| Compound | Symmetry | Case | Functional | Remark | Result | measured |
|---|---|---|---|---|---|---|
| Na$_2$CrOCl$_5$ | Cm | - | r²SCAN | - | V/N 24 Å^3/atom | - |
| CsMgBeCl5 | P1 | - | r²SCAN | - | calculated band gap 6.1 eV | - |
| copper bismuth telluride Cu$_3$BiTe$_4$ | I4/mmm | - | r²SCAN | - | electronic density of states near the Fermi level (within about 0.2 eV) 0.570 states/eV per atom | - |
| NaRhF6 | R-3 | - | r²SCAN | - | ΔH$_f$ -2.0 eV/atom | - |
| Al5P4As | I-4 | at 2 GPa | r²SCAN | - | V/N 20 Å^3/atom | - |
| Sc-Hf-Zr compound ScHfZr$_3$ | Cm | under biaxial strain of +0.8% in the (001) plane | vdW-DF2 | - | electronic density of states near the Fermi level (within about 0.2 eV) 1.619 states/eV per atom; strain energy per atom 1.131 meV atom⁻¹; average in-plane stress (tensile positive) 0.954 GPa | - |
| Cu3Au-type Mn$_3$Ge | - | uniaxial strain ε = +1.2% along [001] | GGA-PBEsol | - | electronic density of states near the Fermi level (within about 0.2 eV) 1.124 states/eV per atom; average v$_F$ 1.867 10⁵ m/s; spin polarization around the Fermi energy 62.21 %; largest on-site spin moment 1.701 Bohr magnetons; strain energy per atom 0.381 meV atom⁻¹; uniaxial normal stress (compression negative) 0.978 GPa | unstrained Mn3Ge (Pm-3m): ordered moment = 0.87 μB (powder, for Mn, saturation magnetisation per Mn) |
| Al$_7$As$_2$Sb$_5$ | R3m | +2% [11$\bar{2}$0] uniaxial strain, lateral dimensions fixed | PET-OMAD-S (machine-learned potential) | - | softest optical mode frequency at q = 0 (negative if unstable) 31.28 cm-1 | - |
| La4Pt2Cu3Ag3 | Fmm2 | - | BEEF-vdW | doubtful: it relaxed to a cell whose proportions differ from the given one's by over 8% | electronic density of states near the Fermi level (within about 0.4 eV) 0.713 states/eV per atom; enthalpy of mixing ΔH$_{mix}$ from the Pmm2 end members La$_2$PtCu$_3$ and La$_2$PtAg$_3$ 16.40 meV atom⁻¹ | - |
| rubidium indium lutetium sulfide Rb$_2$InLuS$_4$ | P2/m | - | optPBE-vdW | without LO-TO splitting | highest optical phonon frequency at Γ 279 cm-1 | - |
| MgSiO3 | C2/m | - | PET-OMAD-S (machine-learned potential) | - | V/N 10 Å^3/atom | MgSiO3 (Pbca): volume = 10.42 Å³/atom (diffraction) |
| BeSiP$_2$ | I$\bar{4}$2d | - | PET-OMAD-S (machine-learned potential) | - | ΔH$_f$ -0.4 eV/atom | - |
| CrB-type ScSi | Cmcm | - | LDA | - | electronic density of states near the Fermi level (within about 0.2 eV) 0.522 states/eV per atom; average v$_F$ 4.247 10⁵ m/s | - |
| InGa3AlAs5 | R3m | - | GGA-PBEsol | - | second-order elastic constant C$_{44}$ 33.01 GPa; ν (Hill average) 0.262; Vickers hardness predicted by an empirical model 5.627 GPa; isotropic aggregate V$_P$ 4.773 km s⁻¹; isotropic aggregate V$_S$ 2.712 km s⁻¹; Debye temperature derived from elastic moduli 312.1 K | - |
| In2Ga2SSe3 | R3m | - | r²SCAN | - | calculated band gap 0.9 eV | - |
| Ba$_3$As$_2$P$_4$N$_8$O$_6$ | P$\bar{1}$ | - | GGA-PBEsol | - | V/N 14 Å^3/atom | - |